{"formula": "Ir₅Y₆", "sg": "Immm", "case": "(011) slab", "xc": "r²SCAN", "work function φ [eV]": 2.75}
{"formula": "Al₂CdTi", "sg": "P4/mmm", "xc": "r²SCAN", "K0 [GPa]": 106}
{"formula": "Sc8As3Se4", "sg": "C2/m", "xc": "r²SCAN", "remark": "67% if the elements aren't told apart", "area fraction of the dominant facet family in the Wulff shape [%]": 34}
{"formula": "SnRh₂Sc₆", "sg": "Immm", "xc": "r²SCAN", "formation enthalpy [eV atom⁻¹]": -0.69}
{"formula": "In₃Hg₃Sc₂", "sg": "Pmmm", "xc": "r²SCAN+rVV10", "magnetic moment [μB per atom]": 0.00}
{"formula": "ZnMoO4", "sg": "P2/c", "xc": "G0W0 from r²SCAN, before the exciton", "calculated Eg (G0W0, no excitonic correction) [eV]": 3.65}
{"formula": "VMgLiO₄", "sg": "Cmcm", "xc": "HSE06", "calculated electronic band gap [eV]": 5.06, "expt.": "band gap = 3.43 eV (powder, UV-Vis diffuse reflectance)"}
{"formula": "Al3O3N", "sg": "R-3m", "case": "interstitial S", "xc": "r²SCAN", "remark": "with the framework broken", "E_bind (single S interstitial) [eV]": -7.13}